orthorhombic Sr2Cu3O5 (strontium copper oxide) [Cmmm]; r2SCAN meta-GGA; lattice constant a 3.911 Å; lattice constant b 19.35 Å; lattice constant c 3.472 Å; density 5.634 g/cm³; mean distance to the nearest neighbour 2.048 Å; vs observed: a = 3.929 Å (290 K, powder X-ray diffraction, on the paper's own axes)
orthorhombic CsHO [Cmc21], -1.5% biaxial strain parallel to (001); MACE-MPA-0 (machine-learned potential); volume 20.0 Å³/atom
diindium pentatelluride(I) [Cc]; DFT-LDA; mean electron mass 0.18 m_e
trigonal BaCa2Br6 (barium calcium bromide) [P-31m], under uniaxial strain of -1.2% in the [0001] direction; HSE06 hybrid DFT; lowest optical phonon at the zone centre (negative if imaginary) 26.40 cm⁻¹
NbNi5 [Cmmm]; MACE-MPA-0 (machine-learned potential); bulk modulus 211 GPa
Sc3Ga [Pm-3m]; r2SCAN meta-GGA (remark: doubtful); electrons' mean free path at 300 K 1.384 nm
monoclinic ordered Ge0.5Sn0.5S0.5Se0.5 [Cm]; r2SCAN meta-GGA (remark: doubtful: it includes the strain energy of another functional's geometry); energy of formation -0.31 eV/atom
wakefieldite (yttrium orthovanadate), under +3% shear between [001] and [100]; HSE06 hybrid DFT; calculated smallest direct gap 4.581 eV; energy relative to the unstrained cell 1.866 meV/atom; shear stress 1.504 GPa; vs observed: unstrained YVO4 (I41/amd): band gap = 3.5 eV
Ca3As2 [P-3m1]; DFT (PBEsol); volume 27.1 Å³/atom
K2BaTa2O7 [I4/mmm]; r2SCAN+D3(BJ); hole mass (harmonic mean over directions) 1.677 m_e
rhombohedral Y2In2GaN5 (yttrium indium gallium nitride) [R-3m], -1.5% biaxial strain parallel to (10-10); evGW0@r2SCAN; calculated smallest direct gap 2.244 eV
orthorhombic Mg3V2O8 (magnesium orthovanadate) [Cmce], +1.5% biaxial strain parallel to (100); r2SCAN meta-GGA; longest distance from O to its first shell of neighbours 1.803 Å; strain normal to the (100) plane -0.968 %
orthorhombic Sn2GePb5 [Cmm2], +1% biaxial strain parallel to (001); HSE03; calculated band gap 0.00 eV
tetragonal Sc-Zr-Ru-Cu compound ScZrRuCu [P4mm]; MACE-MPA-0 (machine-learned potential); volume 17.3 Å³/atom
orthorhombic SnZn4Te5 (tin zinc telluride) [Imm2]; r2SCAN meta-GGA; lowest optical phonon at the zone centre (negative if imaginary) 21.02 cm⁻¹
rhombohedral ordered Ge0.5Si3.5C [R3m], -1% biaxial strain parallel to (0001); DFT (PBEsol); lattice constant a 3.508 Å; lattice constant c 44.94 Å; density 3.050 g/cm³; mean distance to the nearest neighbour 2.113 Å; shortest distance from Si to its first shell of neighbours 1.893 Å; longest distance from Si to its first shell of neighbours 2.342 Å